Pb4CdTe3S2 (No. 44)
functional: HSE06
formation energy: -0.44 eV per atom

TlCuMnSe2 (No. 119), Al_Mn, 1 in 5
functional: PBEsol+DMFT
remark: not the ground state
largest lasting moment of a d shell in the paramagnet: 4.692 μB
largest instantaneous moment of a d shell: 4.727 μB

Sn5GeSe6(010) slab (No. 12), 6.2 Å film
functional: BEEF-vdW
work function: 4.43 eV

Ga4Al2P3Sb3 (No. 156), Zn_Ga (site 4 of 4), 1 in 12
functional: HSE06
remark: doubtful
net spin moment of the cell: 0.000 μB
largest spin moment on one atom: 0.065 μB

ordered Cd0.5Hg0.5S0.25Se0.75(11-20) slab (No. 156), 6.4 Å film
functional: HSE06
theoretical band gap: 2.32 eV

Ag4CuZn5(101) slab (No. 123), 11.5 Å film
functional: PBEsol
work function: 4.36 eV

ordered Hg0.5Zn0.5S0.75Te0.25 (No. 6), Sb_Te (next to 3 Hg and 1 Zn), 1 in 4
functional: OFR2
remark: doubtful
net spin moment of the cell: 0.185 μB
largest spin moment on one atom: 0.034 μB

In5As2Sb3 (Cm)
functional: r2SCAN
volume: 32.4 Å³ per atom

ordered Ba0.5Sr1.5PdAg3Ga4 (No. 42)
functional: PBEsol
formation energy: -0.40 eV per atom

UGeO4(001) slab (No. 88), 5.5 Å film
functional: MS-B86bl
remark: doubtful: it includes the strain energy of another functional's geometry
surface energy: 0.64 J/m²

Ca5Zn4Ga (No. 123)
functional: r2SCAN
lattice constant a: 3.659 Å
lattice constant c: 18.23 Å
density: 3.618 g/cm³
mean distance to the nearest neighbour: 3.157 Å
shortest distance between two atoms: 3.148 Å

TiSi2 (P21/m)
functional: SG4
volume: 13.9 Å³ per atom
expt.: TiSi2 (Fddd): volume 14.14 Å³/atom (diffraction)